DFT results

compound  symmetry  system  functional  cell volume per atom [Å3/atom]  measured
hexagonal SrPtCu4  P-6m2, #187  -  DFT-PBEsol  15.9  -
HfMnRhGe  F-43m  -  revPBE0  14.6  -
tetragonal Hf2IrPtCu2Al2  P-4m2, #115  -  optB88-vdW  15.7  -
tetragonal MgZn2O3  I-4m2, #119  ε_biax = -1% in the (110) plane  rigid-ion Morse (force field)  11.8  -
trigonal ordered Cd0.5Hg0.5S0.5Se0.5  P3m1, #156  -  MACE-MPA-0 (machine-learned potential)  28.6  -
orthorhombic TaNb2MoW12  Fmmm, #69  pressurized to 16 GPa  DFT-PBEsol  15.2  -
PtAuSb2  P-3m1  -  DFT (r2SCAN)  22.5  -
monoclinic YLiGa  C2/m, #12  -  HSE12s+SOC  21.0  -
rhombohedral CdCN2  R-3m, #166  -  hybrid DFT (HSE06)  13.4  volume 13.10 Å³/atom (diffraction)
tetragonal Ti4Ru5Al  P4/mmm, #123  -  DFT (r2SCAN)  14.2  -
TaGe2  P6222  -  DFT (LDA)  15.5  volume 15.79 Å³/atom (diffraction)
hexagonal Ti4AuHgC2  P-6m2, #187  -  MS-B86bl  14.3  -